crystal & symmetry & system & experiment & method & remark & result \\
\hline
HfTi₂IrSi₄ & Pm & - & - & MACE-MPA-0 (machine-learned potential) & without LO-TO splitting & highest optical phonon frequency at Γ 354 1/cm \\
Fe & I4/mmm & -1.5% biaxial strain in the (001) plane & unstrained Fe (alpha, Im-3m): density 7.874 g/cm³ & PBE & - & cell length a 2.394 Å; length of lattice vector c 3.746 Å; density ρ 8.638 g/cc; average nearest-neighbor distance ⟨dNN⟩ 2.394 Å; smallest first-neighbour distance of iron 2.394 Å; largest Fe–ligand distance in the first coordination shell 2.525 Å \\
Cs₂Ba₂Cl₃Br₃ & Pmm2 & on the lattice of Cs2Pb2Cl3Br3 & - & optB88-vdW & - & average electron effective mass 0.40 mₑ \\
TiSiC₂ & P3m1 & - & - & WC & - & calculated energy band gap 1.1 eV \\
SnS & Pnma & - & smallest direct gap 1.3 eV (orthorhombic, bulk) & HSE06 & - & calculated minimum direct band gap 1.288 eV \\
SnZnSe₂ & - & 2D slab & - & PBE0@PBE & doubtful & VBM depth below vacuum 7.0 eV \\
NaLiB₂O₄ & I4̄ & at 1.5 GPa & - & PBE & - & calculated minimum direct band gap 6.854 eV \\
CaF2 & Fm-3m & -0.5% uniaxial strain along [001] & - & PBE & - & lowest ω_opt(Γ) (< 0 if imaginary) 235.4 1/cm \\
MnS2 & Fd-3m & spins ferromagnetic & MnS2 (hauserite, Pa-3): formation enthalpy -223.8 kJ/mol (298.15 K) & PBEsol & - & E_f -0.6 eV atom⁻¹ \\
PtPd₂NiSi₄ & Pm & +1.5% biaxial strain in the (001) plane, other dimensions held & - & r2SCAN & - & electronic DOS in a window of about ±0.2 eV centered on the Fermi energy 0.275 states/eV per atom \\
beta-GaSe & P63/mmc & +2.4% biaxial strain in the (0001) plane & unstrained GaSe (P63/mmc): volume 24.13 Å³/atom (diffraction) & LDA & - & volume per atom 24 Å³ per atom \\
Sr₂Mn₂O₅ & Pbam & +1.5% biaxial strain in the (010) plane & - & PBEsol & not the ground state & magnetic moment per atom 0.9 μ_B/atom \\
AgCu3Ni2Sn2 & Amm2 & -1.5% biaxial strain in the (010) plane & - & PET-MAD-S 1.6 (machine-learned potential) & - & volume per atom 14 Å³ per atom \\
InLiO & P4/mmm & +3% biaxial strain in the (110) plane & - & rSCAN & - & volume per atom 14 Å³ per atom \\
Li8TiO6 & P63cm & - & - & MACE-MPA-0 (machine-learned potential) & - & E_f -2.3 eV atom⁻¹ \\
Tl₂Ga₂SbBi₃ & Pm & -1.2% biaxial strain in the (001) plane & - & PBEsol & - & electronic DOS in a window of about ±0.2 eV centered on the Fermi energy 0.471 states/eV per atom; strain energy Es 1.577 meV per atom; direction-averaged in-plane stress σip (positive for tension) -0.693 GPa \\